At the r2SCAN+rVV10 level, MnBr2 [P63mc] shows a volume per atom of 27 Å³/atom.
At the r2SCAN+D3(BJ) level, tetragonal MgAg2Cu [I4/mmm] shows a volume per atom of 16 Å³/atom.
Experimentally, Co (Fm-3m) has a volume of 11.13 Å³/atom (291 K, diffraction). According to DFT (r2SCAN), cubic Co [Fm-3m] has a volume per atom of 11 Å³/atom.
At the DFT (r2SCAN) level, orthorhombic SrZn2InGa [Imm2] shows a volume per atom of 22 Å³/atom.
At the PET-OMat-S (machine-learned potential) level, monoclinic Tl2HgSnS4 [C2] shows a volume per atom of 29 Å³/atom.
At the DFT (r2SCAN) level, monoclinic Pd8Cd7AuBi2 [C2] shows a volume per atom of 18 Å³/atom.
According to DFT-PBEsol, NiSiGe [P4/mmm] has a volume per atom of 14 Å³/atom.
At the DFT-PBEsol level, tetragonal BaMg3La2 [P4/mmm] shows a volume per atom of 33 Å³/atom.